First-principles data

We ran SevenNet-l3i5 (machine-learned potential) on BaSr4Ca4 (space group I4/mmm) and found that its compression modulus is 14 GPa.

We ran DFT (PBEsol) on K4Ag3AuZr2S8 (space group C2, #5) (uniaxial [001] strain of +0.8%) and found that its conduction-band effective mass is 0.36 m₀.

We ran MACE-MPA-0 (machine-learned potential) on CuHgTlTe3 (space group Cm, #8) (lattice parameters set to CuHgInTe3 values) and found that its compression modulus is 40 GPa.

Experiment gives unstrained NbS3 (P-1) a band gap of 1.0 eV (photoconduction edge). When NbS3-I (applied [100]–[010] shear of +3%) is calculated with DFT-LDA, the theoretical band-gap energy is 0.29 eV.

When AgCu2I4 (space group P-42m) (+2% biaxial strain in the (110) plane) is calculated with r2SCAN meta-GGA, the DOS near EF (about ±0.2 eV) is 0.797 states/eV per atom, the E_strain is 3.347 meV/atom and the mean biaxial stress (tension positive) is 0.796 GPa.

When Li4CdN2 (space group C2/m, #12) (+2.4% biaxial strain parallel to (0001), zero out-of-plane strain) is calculated with r2SCAN meta-GGA (remark: doubtful), the conduction-band effective mass is 0.62 m₀.

When Co2Cu7Sn3 (space group Imm2, #44) is calculated with DFT (PBEsol), the formation energy from the elements is 0.04 eV atom⁻¹.

We ran DFT (PBEsol) on NpP2 (space group P4/nmm) and found that its ρ_calc is 9.515 g cm⁻³, its average distance from each atom to its closest neighbor is 2.665 Å, its a-axis lattice constant is 3.719 Å, its lattice parameter c is 7.545 Å and its d_avg (P site to first-shell neighbours) is 2.718 Å.

We ran DFT-LDA on Ga2In3N5 (space group C2/m, #12) and found that its theoretical lowest direct band-gap energy E_dir is 0.752 eV.

When Ti5CuNi2 (space group P4/mmm, #123) is calculated with HSE06 hybrid DFT (remark: doubtful: it includes the strain energy of another functional's geometry), the formation energy from the elements is -0.02 eV atom⁻¹.

We ran HSE06 hybrid DFT on NbRh (space group Pmma, #51) and found that its DOS near EF (about ±0.4 eV) is 0.706 states/eV per atom.

When Ba2LaTaO6 (space group R-3, #148) (uniaxial [1-100] strain of -0.75%) is calculated with rSCAN (remark: doubtful), the hole conductivity effective mass (directional harmonic mean) is 1.639 m₀.